compound, space group, theory, result, expt.
Pd2Cu5Au5, C2/m, r2SCAN meta-GGA, imaginary part of the dielectric constant due to interband transitions at 3 eV 8.1; imaginary part of the dielectric constant due to interband transitions at 5 eV 4.6, -
LaYCo2Si2, P4mm, r2SCAN meta-GGA, electric field gradient (EFG) Vzz at cobalt nuclei -4.42 ×10²¹ V/m²; EFG asymmetry parameter η at the Co site 0.79; magnitude of CQ(Co) 44.9 MHz; highest zero-field quadrupole resonance frequency of the Co nuclei 8.98 MHz, -
Na2CaAsF, P4/mmm, r²SCAN shifted to the HSE06 gap, calculated absorption onset energy minus bandgap 0.10 eV; absorption threshold for vertical transitions at α = 10 μm⁻¹ 2.20 eV; direct optical absorption coefficient α at λ = 589 nm 6.1 per μm; photovoltaic efficiency limit of a 0.5 μm film from direct optical transitions 21.5 %, -
Li2V3SbO8, R-3m, r²SCAN+U shifted to the HSE06 gap, absorption threshold for vertical transitions at α = 1 μm⁻¹ 3.01 eV; calculated absorption onset energy minus bandgap 0.01 eV; absorption threshold for vertical transitions at α = 10 μm⁻¹ 3.01 eV; direct optical absorption coefficient α at λ = 589 nm 0.00 per μm; photovoltaic efficiency limit of a 0.5 μm film from direct optical transitions 4.4 %, -
ScRuGa, Imma, r2SCAN meta-GGA, incompressibility 147 GPa, -
CaMg14Ga, Amm2, r2SCAN meta-GGA, E_f -0.02 eV per atom, -
LiCaWF8, I-4, r²SCAN+U, electric field gradient (EFG) Vzz at lithium nuclei 0.21 ×10²¹ V/m²; EFG asymmetry parameter η at the Li site 0.00; magnitude of CQ(Li) 0.205 MHz; highest zero-field quadrupole resonance frequency of the Li nuclei 0.103 MHz; electric field gradient (EFG) Vzz at calcium nuclei -1.74 ×10²¹ V/m²; EFG asymmetry parameter η at the Ca site 0.00, -
CsCrP2SeS6, C2, r²SCAN+rVV10, nearest-neighbour P–S distance 2.02 Å; nearest-neighbour P–Se distance 2.29 Å; nearest-neighbour Cr–S distance 2.42 Å; nearest-neighbour Cs–S distance 3.57 Å, -
Ba3Ga2(HPO3)6, R-3, r2SCAN meta-GGA, volume per atom 13.0 Å³ per atom, "volume = 12.91 Å³/atom (293 K, diffraction)"
TlBS2, R-3m, HSE06 hybrid DFT, calculated direct gap Eg^dir 2.64 eV; calculated band gap with SOC 2.40 eV; calculated min. direct gap (incl. SOC) 2.51 eV, -
KCaCoCl5, C2/c, r²SCAN+U+rVV10, energy above hull (E_hull) 40 meV per atom; calculated density 2.33 g/cm3, -
NaMgBr2Cl, Cmcm, r2SCAN meta-GGA, electric field gradient (EFG) Vzz at chlorine nuclei 6.34 ×10²¹ V/m²; EFG asymmetry parameter η at the Cl site 0.81; magnitude of CQ(Cl) 12.5 MHz; highest zero-field quadrupole resonance frequency of the Cl nuclei 6.92 MHz, -
TiBi, P63/mmc, r2SCAN meta-GGA, volume per atom 24.0 Å³ per atom, -
AgCrIrO6, P-31c, r2SCAN meta-GGA, Ag 4d partial density of states at the Fermi level per eV per Ag atom 0.52; Cr 3d partial density of states at the Fermi level per eV per Cr atom 0.98; Ir 5d partial density of states at the Fermi level per eV per Ir atom 0.63; O 2p partial density of states at the Fermi level per eV per O atom 0.31, -
SrZr3O4F6, Fm-3m, r2SCAN meta-GGA, mean Sr Bader volume 16.6 Å3; mean Zr Bader volume 9.4 Å3; mean O Bader volume 11.6 Å3; mean F Bader volume 11.9 Å3, -
Pt(IO3)4, P-1, r²SCAN+rVV10, nearest-neighbour I–O distance 1.77 Å; nearest-neighbour Pt–O distance 1.99 Å, -
RbTcO2F4, P-421m, r²SCAN+rVV10 shifted to the HSE06 gap, static index of refraction (electronic only) 1.67; high-frequency relative permittivity 2.80; index of refraction n for 589 nm light 1.71; birefringence in the long-wavelength limit 0.019; birefringence value (Δn) at λ = 589 nm 0.023; Abbe number Vd 23, -
KAg2SbS4, I-42m, r²SCAN+rVV10, electric field gradient (EFG) Vzz at potassium nuclei 0.38 ×10²¹ V/m²; EFG asymmetry parameter η at the K site 0.00; magnitude of CQ(K) 0.549 MHz; highest zero-field quadrupole resonance frequency of the K nuclei 0.275 MHz; electric field gradient (EFG) Vzz at silver nuclei 10.3 ×10²¹ V/m²; EFG asymmetry parameter η at the Ag site 0.00, -
Mg2NbRh3, P-3m1, r2SCAN meta-GGA, lightness in the CIE L*a*b* color space 77; CIELAB a* 0.00; CIELAB b* -1; CIELAB chroma C* 1, -
CaLaAgSe2S, Cmcm, r²SCAN+rVV10, energy above hull (E_hull) 96 meV per atom; cohesive energy (E_coh) 4.77 eV per atom; calculated density 5.31 g/cm3, -
MnNi5, P4/mmm, r2SCAN meta-GGA, saturation magnetisation μ_0M_s 0.022 T; spin polarization at the Fermi level 2 %, -
Rb3RhCl7, P4/mbm, r²SCAN+rVV10, maximum local spin magnetic moment μ_spin within a sphere 0.56 Bohr magnetons; energy of the lowest competing magnetic order relative to the lowest altermagnetic order -11 meV per magnetic atom, -
Ba2Pd5Sb4, Fmmm, r²SCAN+rVV10, Ba 5p orbital occupancy per atom 6.0; centroid of the occupied Ba 5p PDOS (EF = 0) -13.93 eV; Pd 4d orbital occupancy per atom 9.4; centroid of the occupied Pd 4d PDOS (EF = 0) -3.22 eV; Sb 5s orbital occupancy per atom 1.6; centroid of the occupied Sb 5s PDOS (EF = 0) -9.87 eV, -
Sc4PN2, Cmcm, r2SCAN meta-GGA, nearest-neighbour Sc–N distance 2.16 Å; nearest-neighbour Sc–P distance 2.57 Å, -